| Compound | Space group | Case | expt. | Theory | Remark | Result |
|---|---|---|---|---|---|---|
| Ga3BP4 | No. 115 | Pmm2-ordered | - | GFN1-xTB (tight binding) | - | total-energy difference E − E(ordered P-4m2) 0.000 meV/atom |
| MnCu3Te4 | No. 215 | - | - | DFT (PBEsol) | - | lowest zone-centre optic mode frequency (negative when imaginary) 55.94 cm^-1 |
| Cs2MnBr4 | No. 139 | - | - | MACE-MPA-0 (machine-learned potential) | not the ground state | lowest zone-centre optic mode frequency (negative when imaginary) 23.35 cm^-1 |
| Ta4Hf5 | P-3m1 | - | - | DFT-LDA | doubtful: it includes the strain energy of another functional's geometry | ΔHf 0.15 eV/atom |
| ScCr2B6 | P6/mmm | - | - | r2SCAN meta-GGA | - | average volume per atom 8.5 Å3/atom |
| ordered Sc2Te0.75Se0.25 | No. 38 | - | - | r2SCAN meta-GGA | - | ΔHf -0.92 eV/atom |
| LiAu2 | No. 227 | constrained to the LiPt2 lattice | - | DFT-LDA | - | theoretical E_gap 0.00 eV |
| Ti2WGe2 | No. 127 | - | - | optB88-vdW | - | theoretical E_gap 0.00 eV |
| Ir3Co | No. 44 | ↑↑ spin arrangement | - | OFR2 | - | theoretical E_gap 0.00 eV |
| Ni9ZnSb2 | No. 139 | I4/mmm ordered phase, 67% dissimilar pairs | - | r2SCAN+rVV10 | doubtful: it includes the strain energy of another functional's geometry | ΔHf -0.12 eV/atom |
| Hf2NiSi2 | C2/m | -1.2% biaxial strain in the (001) plane | - | r2SCAN meta-GGA | - | average volume per atom 15.2 Å3/atom |
| beta-Ga2Se3 | - | -2% strain applied along the [001] axis | - | r2SCAN meta-GGA | - | CBM effective mass 0.18 m0 |
| V4Al23 | No. 194 | - | - | r2SCAN+rVV10 | - | average volume per atom 15.7 Å3/atom |
| Ag9Al5Si | No. 146 | - | - | HSE06 hybrid DFT | - | theoretical E_gap 0.00 eV |
| PdS | No. 194 | - | PdS (P42/m): volume 17.08 Å³/atom (diffraction) | HSE06 hybrid DFT | - | average volume per atom 16.0 Å3/atom |
| K2NiF4-type Ba2SnO4 | - | P = 3 GPa | - | B3LYP | - | theoretical Eg (direct) 5.323 eV; median energy of optical transitions 10.82 eV |
| AgCuAl2Se4 | Amm2 | - | - | B3LYP | doubtful: it includes the strain energy of another functional's geometry | total-energy difference E − E(ordered I-42m) 8.279 meV/atom |
| CrGaB2O6 | No. 148 | +1.5% strain applied along the [0001] axis | - | HSE06 hybrid DFT | - | theoretical E_gap 5.11 eV |
| Zr3Ga5 | Pmmm | - | - | DFT (PBEsol) | - | DOS near EF (about ±0.2 eV) 0.497 states/eV per atom |
| BaBi | No. 187 | - | - | AK13 | doubtful | relative permittivity εr (electronic contribution, averaged over directions) 9.731; isotropically averaged refractive index n(λ → ∞) 3.119 |
| A15 V3Ir | Pm-3n | +4.5% shear strain between [110] and [001] | - | DFT (PBEsol) | doubtful | DOS near EF (about ±0.2 eV) 0.732 states/eV per atom |
| Nb8Ru | No. 139 | - | - | PET-MAD-S 1.6 (machine-learned potential) | - | B0 129 GPa |
| CoPtNi2Si5 | No. 44 | +3% biaxial strain parallel to (001) | - | r2SCAN meta-GGA | - | average volume per atom 13.5 Å3/atom |
| LaInH6 | No. 166 | constrained to the LaRhH6 lattice | - | WC | - | DOS near EF (about ±0.2 eV) 0.109 states/eV per atom |
| BeS | No. 136 | - | BeS (F-43m): band gap 5.5 eV | DD-r2SCANH | - | theoretical E_gap 4.87 eV |
| RhSn | No. 62 | +2.4% biaxial strain parallel to (100) | - | DFT (PBEsol) | - | DOS near EF (about ±0.2 eV) 0.442 states/eV per atom; E(ε) − E(0) 8.559 meV/atom; half-trace of the in-plane stress tensor (compression negative) 3.149 GPa |
| C8H6BrN3O2 | No. 2 | +1.2% biaxial strain parallel to (001) | - | r2SCAN+rVV10 | doubtful | CBM effective mass 4.91 m0 |
| ordered CdAl0.5In1.5S4 | No. 166 | - | - | r2SCAN+rVV10 | - | ΔHf -0.95 eV/atom |
| Zr2PdLi3Al2 | No. 156 | - | - | SOGGA | - | average volume per atom 16.4 Å3/atom |
| Cs2MnF6 | P-3m1 | -1% biaxial strain in the (0001) plane | - | PET-OMat-S (machine-learned potential) | - | average volume per atom 19.2 Å3/atom |
| LuScTa2O8 | P2 | - | - | TPSS | - | theoretical E_gap 4.27 eV |
| AuCrTe2 | No. 8 | constrained to the AgCrTe2 lattice | - | N12 | - | magnetization M 0.00 μB/atom |